{"compound": "NiAl5", "space_group": "I4/mcm, no. 140", "method": "SevenNet-l3i5 (machine-learned potential)", "formation enthalpy [eV atom⁻¹]": -0.28}
{"compound": "Sc3CoAl3Ga2", "space_group": "P-62m, no. 189", "method": "HSE06", "formation enthalpy [eV atom⁻¹]": -0.65}
{"compound": "MoPdNi4", "space_group": "F-43m, no. 216", "method": "RPA@PBEsol", "remark": "doubtful: it includes the strain energy of another functional's geometry", "formation enthalpy [eV atom⁻¹]": -0.05}
{"compound": "Hf3Si", "space_group": "Pm-3m, no. 221", "method": "MS-B86bl", "formation enthalpy [eV atom⁻¹]": -0.29}
{"compound": "AuBi3O6", "space_group": "P2/m, no. 10", "method": "PBEsol", "formation enthalpy [eV atom⁻¹]": -1.01}
{"compound": "orthorhombic LaTaO4", "method": "PBEsol", "formation enthalpy [eV atom⁻¹]": -3.29}
{"compound": "Rb2PoI6", "space_group": "I4/m", "method": "vdW-DF", "formation enthalpy [eV atom⁻¹]": -1.24}
{"compound": "Sc2HfZrN2O4", "space_group": "C2, no. 5", "method": "PBEsol", "formation enthalpy [eV atom⁻¹]": -2.76}
{"compound": "SrYAgTe3", "space_group": "Cmcm, no. 63", "method": "r2SCAN+SOC", "formation enthalpy [eV atom⁻¹]": -1.42}
{"compound": "Cs3Ga3SbAs2H3", "space_group": "R3", "method": "PET-MAD-S 1.6 (machine-learned potential)", "formation enthalpy [eV atom⁻¹]": -0.46}
{"compound": "TiMoGe", "space_group": "I4/mmm, no. 139", "method": "vdW-DF-C09", "remark": "doubtful: it includes the strain energy of another functional's geometry", "formation enthalpy [eV atom⁻¹]": -0.45}
{"compound": "BaSc2Mg", "space_group": "Fm-3m", "method": "SCAN", "formation enthalpy [eV atom⁻¹]": 0.36}
{"compound": "MgSc2SiO6", "space_group": "R-3, no. 148", "method": "HSE06", "remark": "doubtful: it includes the strain energy of another functional's geometry", "formation enthalpy [eV atom⁻¹]": -3.19}
{"compound": "Nd2PSb", "space_group": "P4/mmm, no. 123", "method": "MACE-MPA-0 (machine-learned potential)", "remark": "not the ground state", "formation enthalpy [eV atom⁻¹]": -1.28}
{"compound": "Cs6B2SO5", "space_group": "Pm, no. 6", "method": "HSE06", "remark": "doubtful: it includes the strain energy of another functional's geometry", "formation enthalpy [eV atom⁻¹]": -1.79}
{"compound": "Re2S3Se", "space_group": "Pm, no. 6", "method": "r2SCAN+rVV10", "formation enthalpy [eV atom⁻¹]": -0.45}
{"compound": "LuGaB2O6", "space_group": "R-3", "method": "OFR2", "formation enthalpy [eV atom⁻¹]": -2.65}
{"compound": "Cs3RbNa2As2", "space_group": "P3m1", "method": "LDA", "remark": "doubtful: it includes the strain energy of another functional's geometry", "formation enthalpy [eV atom⁻¹]": -0.39}
{"compound": "MgMnAu3Sn", "space_group": "R3m", "method": "r2SCAN", "remark": "not the ground state", "formation enthalpy [eV atom⁻¹]": -0.15}
{"compound": "AgInSTe", "space_group": "Cc, no. 9", "method": "LDA", "formation enthalpy [eV atom⁻¹]": -0.34}
{"compound": "Ba2CuZnSn2", "space_group": "P-6m2, no. 187", "method": "HSE06", "remark": "doubtful: it includes the strain energy of another functional's geometry", "formation enthalpy [eV atom⁻¹]": -0.51}
{"compound": "2H-MoTe2", "space_group": "P63/mmc", "experimental value": "MoTe2 (P21/m): formation enthalpy -84 kJ/mol (powder, 298.15 K, quoted from O'Hare and Hope)", "method": "rVV10", "formation enthalpy [eV atom⁻¹]": -0.18}
{"compound": "In2Si", "space_group": "I4/mcm, no. 140", "method": "rev-vdW-DF2", "formation enthalpy [eV atom⁻¹]": 0.25}
{"compound": "CuNi3Al4", "space_group": "Cmmm, no. 65", "method": "PBEsol", "formation enthalpy [eV atom⁻¹]": -0.57}